| Crystal | Symmetry | System | Method | Remark | Volume [Å³ per atom] | experimental value |
|---|---|---|---|---|---|---|
| MgHf2C | No. 166 | - | PBEsol | - | 17.7 | - |
| VWIrCu | No. 47 | - | MS0 | - | 13.4 | - |
| YScV2O8 | I-4 | +0.75% biaxial strain in the (001) plane | MS-PBEl | - | 11.5 | - |
| antiperovskite Ba3SnO | No. 221 | - | LDA | - | 30.6 | volume 32.34 Å³/atom (diffraction) |
| LiBiH6 | No. 149 | - | LDA | - | 9.5 | - |
| CaPb2Te3 | No. 71 | - | PBEsol | doubtful: it relaxed to a cell whose proportions differ from the given one's by over 8% | 32.9 | - |
| Pt2Au3 | No. 166 | -1% (0001) biaxial strain | EAM (force field) | - | 17.2 | - |
| Ga2GeSe | No. 122 | - | MS-PBEl | - | 24.3 | - |
| rock-salt CaTe | - | +3% (110) biaxial strain | r²SCAN | - | 34.0 | unstrained CaTe (Fm-3m): volume 31.93 Å³/atom (diffraction) |
| Sr2Bi2Se7 | No. 74 | - | r2SCAN+D3(BJ) | - | 30.2 | - |
| W3TiC2Si2 | No. 156 | - | r²SCAN | - | 12.8 | - |
| WNb6Pd | I4/mmm | - | PET-MAD-S 1.6 (machine-learned potential) | - | 17.4 | - |